Calculated properties

## WMo (space group Cmmm, no. 65)
PET-MAD-S 1.6 (machine-learned potential) results
average volume per atom: 15.9 A^3/atom

## Zr5CuSn3 (space group P63/mcm, no. 193), under uniaxial strain of -3% in the [11-20] direction
PET-OMAD-S (machine-learned potential) results
average volume per atom: 20.2 A^3/atom

## KNaVF6 (space group F-43m)
MACE-MPA-0 (machine-learned potential) results
average volume per atom: 16.8 A^3/atom

## LaFe3Si2 (space group P6/mmm, no. 191), spin-unpolarized
PBE results
average volume per atom: 14.6 A^3/atom

## Pb2SiSe4 (space group P21/c, no. 14), (001) biaxial strain, ε = +1.5%
PET-OMAD-S (machine-learned potential) results
average volume per atom: 28.2 A^3/atom
observed: unstrained Pb2SiSe4 (P21/c): volume 27.97 Å³/atom (diffraction)

## rock salt GeTe
PBE results
average volume per atom: 27.6 A^3/atom
observed: volume 27.16 Å³/atom (diffraction)

## HfMoO5 (space group Pmn21), at 4 GPa
PBE results
average volume per atom: 14.2 A^3/atom

## MgZn7O8 (space group Pm, no. 6), (010) biaxial strain, ε = +1.6%
rigid-ion Morse (force field) results
average volume per atom: 11.8 A^3/atom

## NaCl-type CsBr
WC results
average volume per atom: 47.0 A^3/atom

## CoCuAl2 (space group Cmme, no. 67), (001) biaxial strain, ε = +3%
PBEsol results
average volume per atom: 12.8 A^3/atom

## Ni (space group I4/mmm, no. 139)
PBE results
remark: doubtful
average volume per atom: 10.8 A^3/atom
observed: Ni (Fm-3m): volume 10.94 Å³/atom (293 K, diffraction)

## TaNbC2 (space group P-6m2, no. 187)
PBEsol results
average volume per atom: 11.3 A^3/atom

## W2Mo2SeTe7 (space group P3m1)
optB88-vdW results
average volume per atom: 26.5 A^3/atom

## MgCdZn2S4 (space group P3m1, no. 156)
PBE+D3(BJ)+U results
average volume per atom: 21.1 A^3/atom

## GaAl2As3 (space group P3m1, no. 156), (0001) biaxial strain, ε = +1%
SevenNet-0 (machine-learned potential) results
average volume per atom: 23.9 A^3/atom

## NiSi (space group Pmmn, no. 59), under uniaxial strain of +3.6% in the [010] direction
PBE results
average volume per atom: 11.7 A^3/atom
observed: unstrained NiSi (Pnma): volume 12.09 Å³/atom (diffraction)

## Ta2WC3 (space group C2/m, no. 12)
PET-OMAD-S (machine-learned potential) results
average volume per atom: 10.7 A^3/atom

## ilmenite-type MnSnO3 (space group R-3, no. 148)
SevenNet-l3i5 (machine-learned potential) results
remark: not the ground state
average volume per atom: 12.6 A^3/atom
observed: volume 12.02 Å³/atom (diffraction)

## Ga3AlO6 (space group Cm, no. 8), (100) biaxial strain, ε = -0.5%
PBE results
average volume per atom: 10.6 A^3/atom

## Sr2HfRuO6 (space group P4/mmm, no. 123), (110) biaxial strain, ε = +1.5%
SevenNet-l3i5 (machine-learned potential) results
average volume per atom: 13.6 A^3/atom

## HfZr2Ti3N6 (space group P3m1), +1% biaxial strain in the (11-20) plane
SevenNet-0 (machine-learned potential) results
average volume per atom: 11.0 A^3/atom

## Cs2NaInCl6 (space group Fm-3m, no. 225)
PET-OMat-S (machine-learned potential) results
average volume per atom: 31.1 A^3/atom

## CdZn2O3 (space group Cm, no. 8), under uniaxial strain of +2.25% in the [100] direction
PET-OMat-S (machine-learned potential) results
average volume per atom: 13.9 A^3/atom

## B20 RuGe (space group P213)
PBE results
average volume per atom: 14.6 A^3/atom

## Cd2ZnS3 (space group Imm2, no. 44)
PET-OMat-S (machine-learned potential) results
average volume per atom: 24.0 A^3/atom

## TaSiC2 (space group P3m1, no. 156), P3m1 ordering, 25% unlike pairs
PBEsol results
average volume per atom: 12.1 A^3/atom

## TiNbRh4 (space group F-43m, no. 216)
revPBE results
average volume per atom: 15.9 A^3/atom

## CaGa2P2 (space group P63/mmc, no. 194), pressurized to 3 GPa
WC results
average volume per atom: 20.1 A^3/atom

## CsBaI3 (space group Pnma), -0.75% uniaxial strain along [001]
r2SCAN results
average volume per atom: 50.6 A^3/atom

## Cs2AuPI6 (space group P4/mmm, no. 123)
r2SCAN+D3(BJ) results
average volume per atom: 37.9 A^3/atom

## Mg4TiSiO8 (space group P3m1, no. 156)
SevenNet-l3i5 (machine-learned potential) results
average volume per atom: 11.2 A^3/atom

## GeTaCSn (space group Pmm2, no. 25)
PBE results
average volume per atom: 20.0 A^3/atom